Computed values

SrPb2O2Br2 (P-1) by rev-vdW-DF2 → calculated band-gap energy 2.37 eV
1T-TaSe2 (P-3m1) by vdW-DF-cx → calculated band-gap energy 0.00 eV [lab value: TaSe2 (2H, P63/mmc): band gap = 0 eV (a metal, no gap)]
Zr2MoSi2 (P4/mbm) by DFT-HSE06 → calculated band-gap energy 0.00 eV
BaMgF4, (010)-oriented slab, ca. 7 Å thick by HISS → calculated band-gap energy 9.75 eV
Ir2Rh (P-3m1), (10-10) surface, 9.3 Å film by HISS → calculated band-gap energy 0.00 eV
Rh2Pd3, (0001)-oriented slab, roughly 11 Å in thickness, a {111} face of the cubic parent, outermost rhodium substituted with ruthenium by MS1 → calculated band-gap energy 0.00 eV
Ca3N2 (R-3c) by DFT-HSE06 → calculated band-gap energy 1.72 eV [lab value: Ca3N2 (α, anti-bixbyite, Ia-3): band gap = 1.55 eV]
Ti2WAl(110) surface (P4/mmm), 9.1 Å thick film by DFT-HSE06 → calculated band-gap energy 0.00 eV
K2PbSeTe (P2_1/m) by PBEsol+D3 → calculated band-gap energy 0.99 eV
BeHg4Te5, (010)-oriented slab, ~9 Å thick, indexed on the ordered crystal's axes, outermost Te replaced by S by DFT-HSE06 → calculated band-gap energy 1.23 eV
face-centered cubic Ir by DFT-HSE06 → calculated band-gap energy 0.00 eV [lab value: band gap = 0 eV (a metal, no gap)]
Ta4ZnGaC2(11-20) surface (P-6m2), 4.6 Å thick film by DFT-r2SCAN → calculated band-gap energy 0.00 eV
YF3 (P-3c1), (0001) surface, 6.9 Å film by DFT-HSE06 → calculated band-gap energy 9.11 eV
FeNi2(001) surface (Cmcm), 7.0 Å thick film by HISS → calculated band-gap energy 0.00 eV
CoNi(10-11) surface (P-3m1), 8.2 Å thick film by DFT-HSE06 → calculated band-gap energy 0.00 eV
Y4Cu3AgSe8 (P3m1) by DFT-r2SCAN → calculated band-gap energy 1.50 eV
zircon-type GdCrO4(110) surface, 7.6 Å thick film by HSE12s → calculated band-gap energy 0.00 eV
La2CoNiO6 (R-3) by DFT-HSE06 → calculated band-gap energy 1.24 eV
Bi2TaNbO8 (P2) by DFT-r2SCAN → calculated band-gap energy 2.69 eV
Rb3NbS2Te2 (Fmm2) by HISS → calculated band-gap energy 2.53 eV
RbBa2TaO5 (Immm) by HSE12 → calculated band-gap energy 5.25 eV
CdHg3Te4 (R3m) by DFT-HSE06 → calculated band-gap energy 0.19 eV
SrMg2PtGa(100) surface (I4mm), 8.7 Å thick film by rev-vdW-DF2 → calculated band-gap energy 0.00 eV
BaZrPd2Sb2 (P-3m1) by r2SCAN+SOC → calculated band-gap energy 0.00 eV
MoAl4(101) surface (I4/m), 12.4 Å thick film by r2SCAN+SOC → calculated band-gap energy 0.00 eV
CaAuGa (C2/m), (110) surface, 7.8 Å film by HSEsol → calculated band-gap energy 0.00 eV
ZrAg2(100) surface (I4/mmm), 7.0 Å thick film by DFT-HSE06 → calculated band-gap energy 0.00 eV
In5P4As(100) surface (I-4), 18.7 Å thick film by DFT-HSE06 → calculated band-gap energy 1.47 eV
ZrSnO4(100) surface (I-4m2), 7.9 Å thick film by DFT-r2SCAN → calculated band-gap energy 3.34 eV
MgPt2Ga(11-20) surface (P6_3/mmc), 10.6 Å thick film by mBEEF → calculated band-gap energy 0.00 eV
BaSrTlInI6 (R3) by M08-SO → calculated band-gap energy 5.60 eV
Cu2SnTe2S (Cc) by DFT-PBEsol → calculated band-gap energy 0.00 eV